Simulation summary

Within PBEsol, MgHg2S3 (#8) (remark: doubtful: it relaxed to a cell whose proportions differ from the given one's by over 8%) is found to have a m_e* of 0.06 m_e.
Within PBEsol, C24H56BiI9N4 (#2) (+3% strain applied along the [010] axis) (remark: doubtful) is found to have a m_h* (harmonic average over directions) of 2.951 m_e.
Within r²SCAN+rVV10, LiNbO3-type MgTiO3 (R3c) is found to have a m_h* (harmonic average over directions) of 1.948 m_e.
Ca2RhZnO6 (C2/m) (at 5 GPa) was studied in PET-OMat-S (machine-learned potential), where its cell volume per atom equals 11 Å³/atom.
Within LDA, IrCo3 (#44) is found to have a heat of formation of 0.0 eV/atom.
ScAuLiAl (#216) was studied in HSE06, where its m_e* equals 0.66 m_e.
Within r2SCAN, Bi2Te3 (bismuth telluride) (#166) (P = 2 GPa) is found to have a cell volume per atom of 32 Å³/atom. As measured, Bi2Te3 (R-3m) at ambient pressure has a volume of 33.95 Å³/atom (diffraction).
Within vdW-DF3-opt2, C16H10ZnN4O2 (#2) (remark: doubtful) is found to have a m_e* of 5.47 m_e.
Within PET-OMat-S (machine-learned potential), HfZrVSe6 (#149) (remark: doubtful: it includes the strain energy of another functional's geometry) is found to have a heat of formation of -1.1 eV/atom.
Within PBEsol, Cs2MgClI3 (#71) (remark: without LO-TO splitting) is found to have a top zone-centre optical mode of 212 cm-1.
NaSc2NbO6 (R3) was studied in PBEsol, where its theoretical E_g (direct) equals 3.796 eV.
WHfS2Te2 (P-3m1) (-0.5% biaxial strain in the (0001) plane) was studied in r²SCAN+D3(BJ), where its cell volume per atom equals 22 Å³/atom.
Within optPBE-vdW, Fe6AlGe (#187) (non-spin-polarized) is found to have an electronic DOS in a window of about ±0.2 eV centered on the Fermi energy of 2.543 states/eV per atom and a ΔE relative to the FM-initialized calculation of 283.1 meV per Fe atom.
Ba4PI5 (#71) was studied in PBEsol, where its cell volume per atom equals 44 Å³/atom.
Pb4GaNbO8 (#65) (P = 2 GPa) was studied in MACE-MPA-0+D3(BJ) (machine-learned potential), where its cell volume per atom equals 14 Å³/atom.
Ga2AlB2As5 (#160) (R3m site ordering, fraction of unlike pairs = 30%) was studied in HSE06, where its energy relative to the R3m ordering with 40% unlike pairs equals 1.979 meV atom⁻¹.